Computed values

PBE+D3(BJ) gives CdHgSSe (space group P3m1) (remark: without LO-TO splitting) an ω_max(Γ) of 255 cm^-1.

PBE predicts that PtNiS2 (space group Pmmm) (biaxially strained by -3% in the (001) plane) has an average volume per atom of 16.9 A^3/atom.

PBEsol gives an atomically thin sheet of WMoSe4 (strained -1.2% along both in-plane axes) a conduction band minimum below the vacuum level of 3.71 eV.

PBE predicts that an atomically thin sheet of Re3Se5S (remark: doubtful) has an electron work function of 4.48 eV.

PBEsol gives Hf3TiO8 (space group P-43m) an εs of 31.1.

HSEsol gives Bi4Ti3O12 (space group C2/m) (at a pressure of 8 GPa) a computed band gap Eg of 3.35 eV. Experimentally, Bi4Ti3O12 (phase not stated) at ambient pressure has a band gap of 3.1 eV.

PET-OMat-S (machine-learned potential) gives an atomically thin sheet of ScGe2SbSe5 (strained -3% along both in-plane axes) a ΔE vs. the undeformed cell of 12.04 meV per atom and a mean normal membrane stress (tension positive) of -4.482 N/m.

LDA predicts that Bi2FeAlO6 (space group Pmm2) ((001) biaxial strain, ε∥ = +2%, ε⊥ = 0) (remark: not the ground state) has a maximum site-projected spin moment of 4.059 μB.

PBEsol predicts that Na2AgAl3O6 (space group C2/m) (C2/m ordered phase, 56% dissimilar pairs) has an enthalpy of formation of -2.33 eV atom⁻¹.

PBEsol predicts that HfNb2N3 (space group P2/m) (at a pressure of 5 GPa) has a mean density of states in a window of roughly ±0.4 eV centred on EF of 0.398 states/eV per atom.

r²SCAN gives CaZnO2 (space group P3m1) an enthalpy of formation of -2.24 eV atom⁻¹.

revPBE gives CoFeCTe (space group Pmn21) (remark: doubtful: it includes the strain energy of another functional's geometry) an enthalpy of formation of 0.57 eV atom⁻¹.

PW91 gives LaScGaN3 (space group P3m1) a computed band gap Eg of 0.69 eV.

HSE06 predicts that PbTiO2S (space group P4mm) (at 10 GPa) has a computed band gap Eg of 1.18 eV.

PBE predicts that ScGaSi2O7 (space group C2) has a density ρ of 3.820 g/cm³, an avg. NN distance rNN of 1.713 Å, a lattice parameter a of 6.409 Å, a b lattice parameter of 8.384 Å, a unit-cell parameter c of 4.687 Å and a ∠(a, c) of the conventional cell of 102.5 degrees.

LDA predicts that CsCl-type CoSi (space group Pm-3m) has a net spin moment of 0.15 μ_B/atom.

PBEsol predicts that Ca2SnZrO6 (space group Fm-3m) (at a pressure of 15 GPa) has a lattice parameter a of 7.910 Å, a density ρ of 5.181 g/cm³, an avg. NN distance rNN of 2.134 Å, a shortest bond length from Zr to its first coordination sphere of 1.990 Å, a distance from zirconium to the furthest atom in its first coordination sphere of 1.990 Å and a relative change in volume ΔV/V0 of -7.356 %.

TPSS predicts that CaBi2Pb (space group P4/mmm) (uniaxially strained by +1% along [100]) has an average volume per atom of 30.6 A^3/atom.

SevenNet-0 (machine-learned potential) predicts that Fe3Co3S8 (space group R-3m) has a lowest optical-branch frequency at the BZ center (negative for an imaginary mode) of -123.5 cm^-1.

PBE predicts that SmFe6Se8 (space group R-3) has an enthalpy of formation of -0.70 eV atom⁻¹.

GFN1-xTB (tight binding) predicts that 413 MAX phase Ti4AlN3 has an average volume per atom of 10.2 A^3/atom. Measurements on Ti4AlN3 (P63/mmc) find a volume of 11.33 Å³/atom (diffraction).

LDA predicts that pyrochlore TaAgO3 has an enthalpy of formation of -2.16 eV atom⁻¹.

r²SCAN gives Ir2GaSn (space group P-6m2) a mean magnitude of the group velocity on the Fermi surface of 5.755 10⁵ m/s.

PBE predicts that Mg2STe (space group R3m) has a GH of 15.56 GPa, a Hill Young's modulus EH of 41.52 GPa, an elastic modulus C11 of 66.88 GPa, an elastic modulus C12 of 29.79 GPa and an elastic modulus C13 of 26.79 GPa.

PBE predicts that Li2CuTi (space group P4/mmm) (at a pressure of 16 GPa) (remark: doubtful) has a net spin moment of 0.09 μ_B/atom.

rev-vdW-DF2 gives an atomically thin sheet of WMoTe4 a lowest optical-branch frequency at the BZ center (negative for an imaginary mode) of 72.99 cm^-1.

r2SCAN+rVV10 predicts that In8Te2Se3S3 (space group P3m1) has an enthalpy of formation of -0.61 eV atom⁻¹.

WC predicts that Ti2CrN3 (space group Immm) has a net spin moment of 0.31 μ_B/atom.

WC gives dhcp Pd (space group P6_3/mmc) (biaxially strained by +3% in the (0001) plane) a mean density of states in a window of roughly ±0.2 eV centred on EF of 2.330 states/eV per atom.

PW91 gives La4Mn3CoSi4 (space group Pmm2) (remark: doubtful: it includes the strain energy of another functional's geometry) an enthalpy of formation of -0.50 eV atom⁻¹.

PBEsol predicts that Cd2Ta2O7 (space group Fd-3m) (uniaxially strained by +3% along [110]) has a computed band gap Eg of 1.89 eV. Experimentally, unstrained Cd2Ta2O7 (Fd-3m) has a band gap of 3.35 eV.

r²SCAN predicts that Pb3ZrTi2O9 (space group Pmm2) has an enthalpy of formation of -2.59 eV atom⁻¹.